Simulation summary

Q: What does r2SCAN meta-GGA give for rhombohedral LiMgH₃ (No. 161)?
A: The hydrostatic piezoelectric charge coefficient is 5.2 pC/N, the lowest principal piezoelectric d coefficient (E ∥ polar axis) is 1.5 pC/N, the maximum shear piezoelectric coefficient is 1.2 pC/N and the largest squared coupling factor of the thickness-shear mode is 0.1 %.

Q: What does r2SCAN+rVV10 give for rhombohedral HgTl₃Bi (No. 160)?
A: The atomic volume is 29.0 Å^3/atom.

Task: estimate the r2SCAN+rVV10 result for Li2Si7O15 (Aem2).
Answer: E_form -2.96 eV atom⁻¹

Task: estimate the HSE06 hybrid DFT result for Cu2NiMnO6 (R3).
Answer: net magnetization 0.10 μ_B/atom

Task: estimate the DFT (PBEsol) result for tetragonal LiAlSiS₄ (No. 82).
Answer: theoretical smallest valence-to-conduction band separation at the same k-point 2.54 eV

Task: estimate the r2SCAN, of the electrons alone, at long wavelengths result for Ac2Zr3O9 (P2/c).
Answer: real part of the refractive index 2.084 and refractive index anisotropy (Δn) 0.027

Task: estimate the r2SCAN+rVV10 result for trigonal Sb₂Te₃ (No. 164).
Answer: atomic volume 33.4 Å^3/atom
When Sb2Te3 (R-3m) is measured, the volume is 31.97 Å³/atom (302 K, diffraction).

Task: estimate the r2SCAN+rVV10 result for CaO.
Answer: atomic volume 13.7 Å^3/atom
When it is measured, the volume is 13.94 Å³/atom (298 K, diffraction).

Q: What does HSE06+D3 give for orthorhombic HfSnTe₄ (No. 36)?
A: The theoretical band gap Eg is 0.44 eV.

Task: estimate the DFT (PBE) result for hexagonal KZrS₂ (No. 194).
Answer: ρ_calc 3.58 g/cm^3, energy relative to competing phases 29 meV/atom, crystal binding energy relative to isolated atoms 4.81 eV atom⁻¹ and total density of states (TDOS) at EF 0.53 per eV per atom

Q: What does r2SCAN+rVV10 give for M-type LuTaO₄ (No. 15)?
A: The atomic volume is 11.7 Å^3/atom.
In the lab, LuTaO4 (P2/c) shows a volume of 11.92 Å³/atom (diffraction).

Task: estimate the r2SCAN+rVV10, with polar phonons by Feynman's polaron result for rhombohedral Tl₂BaS₂ (No. 166).
Answer: large-polaron mass m_pol (holes) 0.478 m_0

Task: estimate the r2SCAN+rVV10 result for monoclinic LaMgAsI₂ (No. 10).
Answer: electron density-of-states effective mass 1.33 m_0, m*e along the lightest axis 0.31 m_0, heaviest principal electron mass 13.03 m_0, interband spacing to the next-higher band at the electron band edge 1.16 eV, DOS effective mass md* for holes 1.82 m_0 and smallest principal effective mass of holes 0.37 m_0

Q: What does r2SCAN meta-GGA give for tetragonal RbNb₄O₆ (No. 123)?
A: The mean O 1s core-level shift due to screening is 0.56 eV.

Q: What does r2SCAN meta-GGA give for hexagonal ZrTaB₄ (No. 191)?
A: The current spin polarization P (majority minus minority) is 0.0 %, the lowest Drude plasma frequency in any crystal direction is 7.02 eV, the largest principal value of the plasma frequency tensor is 7.55 eV, the product of bulk resistivity and electron mean free path is 9.0 10⁻¹⁶ Ω m², the ρλ along the best axis is 8.6 10⁻¹⁶ Ω m² and the ρλ along the worst axis is 10.0 10⁻¹⁶ Ω m².

Q: What does a calculation of effective masses (r2SCAN on HSE06's structure, without spin-orbit coupling) give for rhombohedral Na₃SbSeS₃ (No. 160)?
A: The absolute VBM offset between spin channels is 0.00 eV.

Q: What does r2SCAN meta-GGA give for orthorhombic Ba₂PtSn (No. 38)?
A: The E_form is -0.78 eV atom⁻¹.

Task: estimate the r2SCAN meta-GGA result for tetragonal CuBr (No. 129) (remark: without LO-TO splitting).
Answer: maximum zone-center phonon frequency (no LO-TO splitting) 168 cm-1
When CuBr (F-43m) is measured, the highest zone-centre phonon is 135 cm⁻¹ (77 K, inelastic neutron scattering).

Q: What does r2SCAN meta-GGA give for triclinic Li₅NdB₁₆O₂₈ (No. 1)?
A: The atomic volume is 9.6 Å^3/atom.

Q: What does r2SCAN+rVV10 give for rhombohedral BaSnN₂ (No. 166)?
A: The theoretical band gap Eg is 1.07 eV.

Q: What does r2SCAN meta-GGA give for monoclinic KTaSiO₅ (No. 8)?
A: The ρ_calc is 4.89 g/cm^3, the energy relative to competing phases is 47 meV/atom and the crystal binding energy relative to isolated atoms is 6.40 eV atom⁻¹.

Task: estimate the r2SCAN meta-GGA result for tetragonal YCoBC (No. 129).
Answer: maximum atomic magnetic moment μ_max 1.27 Bohr magnetons, spontaneous magnetization 0.00 T, magnitude of the spin polarisation P at the Fermi energy 0.0 % and E(lowest non-FM order) − E(FM) -14.4 meV per magnetic atom

Task: estimate the HSE06 hybrid DFT result for cubic Cs₂TlBiF₆ (No. 225).
Answer: theoretical band gap Eg 3.90 eV

Task: estimate the DD-r2SCANH with spin-orbit coupling result for monoclinic InTeI (No. 14).
Answer: theoretical band gap Eg 2.49 eV

Q: What does r2SCAN meta-GGA give for CrS (P42/mmc)?
A: The E_form is -0.79 eV atom⁻¹.
In experiments on CrS (phase not stated), the formation enthalpy is -155.7 kJ/mol (298 K).

Q: What does r2SCAN+rVV10 give for YGe3 (Cmcm)?
A: The ρ_calc is 6.12 g/cm^3, the energy relative to competing phases is 222 meV/atom, the crystal binding energy relative to isolated atoms is 4.45 eV atom⁻¹ and the total density of states (TDOS) at EF is 0.39 per eV per atom.

Q: What does r2SCAN meta-GGA give for trigonal Ba₂AsH (No. 164)?
A: The ρ_calc is 4.38 g/cm^3, the energy relative to competing phases is 145 meV/atom and the crystal binding energy relative to isolated atoms is 3.27 eV atom⁻¹.

Task: estimate the r2SCAN+rVV10 result for rhombohedral MgTiCl₆ (No. 146).
Answer: theoretical Kane energy at the minimum direct band gap 0.33 eV

Task: estimate the HSE06 hybrid DFT result for Na2AgInF6 (R3).
Answer: atomic volume 14.6 Å^3/atom

Task: estimate the HSE06 hybrid DFT result for trigonal ordered Ga₀.₅Al₀.₅N (No. 156).
Answer: theoretical smallest valence-to-conduction band separation at the same k-point 4.21 eV

Q: What does DFT (PBEsol) give for tetragonal NbSiAs (No. 129)?
A: The E_form is -0.68 eV atom⁻¹.

Task: estimate the r2SCAN+rVV10 result for monoclinic KIO₃ (No. 7).
Answer: incompressibility 32 GPa